Compound & Space group & Theory & Cell volume per atom [Å^3/atom] & measured \\
\hline
BaO20Ti10 & P-1 & r²SCAN+U & 12.4 & - \\
GeTa2Te4 & P21/c & r²SCAN+rVV10 & 26.4 & - \\
Ag2AlLaMg & I-4m2 & DFT (r2SCAN) & 22.7 & - \\
B2BiO6Sr & C2/c & DFT (r2SCAN) & 13.3 & - \\
BaGa2GeIn & Imm2 & DFT (r2SCAN) & 24.7 & - \\
Ba2InS5Sn & Cmc21 & r²SCAN+rVV10 & 26.4 & - \\
As2O7Si2 & P-1 & r²SCAN+rVV10 & 14.3 & - \\
Ce2Cs3S6Zr & C2/m & r²SCAN+rVV10 & 29.1 & - \\
GaGe4Ni15 & P4/mmm & DFT (r2SCAN) & 11.0 & - \\
Cl8LiTlY2 & P2/m & r²SCAN+rVV10 & 28.0 & - \\
alpha-cesium lead bromide & - & r²SCAN+rVV10 & 40.7 & volume = 40.45 Å³/atom (diffraction) \\
Ga5Ru6Ta & Cmmm & DFT (r2SCAN) & 13.8 & - \\
Ni2Sc6Sn & Immm & DFT (r2SCAN) & 20.5 & - \\
AuTe4V & P2/m & r²SCAN+rVV10 & 27.8 & - \\
NaRbS2Zn & C2/c & r²SCAN+rVV10 & 24.9 & - \\
CrMn2O4 & P-1 & r²SCAN+U & 11.0 & - \\
Co4Fe3Si & I4/mmm & DFT (r2SCAN) & 11.2 & - \\
Bi3K3O8Sn & R-3m & DFT (r2SCAN) & 17.8 & - \\
CrRh12Zn3 & P4/mmm & DFT (r2SCAN) & 13.6 & - \\
Ba2InPtSr6 & Fm-3m & DFT (r2SCAN) & 51.5 & - \\
Ca2NiAg & Amm2 & DFT (r2SCAN) & 24.1 & - \\
IrSrZn & Imma & DFT (r2SCAN) & 19.5 & - \\
C17H16Cl2FePdS2 & P-1 & r²SCAN+rVV10 & 10.8 & - \\
Sr2CaTaO6 & C2/m & DFT (r2SCAN) & 14.4 & - \\
C8H9ClN4O & P-1 & r²SCAN+rVV10 & 9.5 & volume = 9.90 Å³/atom (120 K, diffraction) \\
C6H8CdCl2N2 & P21/m & r²SCAN+rVV10 & 11.4 & volume = 11.86 Å³/atom (293 K, diffraction) \\
plutonyl sulfate & P21/c & DFT (r2SCAN) & 16.3 & - \\
B24Ca3Y & Cmmm & DFT (r2SCAN) & 10.0 & - \\
NaBaUO4 & I4mm & r²SCAN+U & 17.7 & - \\
GaO3PS & P1 & DFT (r2SCAN) & 16.8 & - \\
Tl2B4O5(OH)4·H2O & P-1 & DFT (r2SCAN) & 10.8 & - \\
Cl6HgPbSr & P-31c & r²SCAN+rVV10 & 29.6 & - \\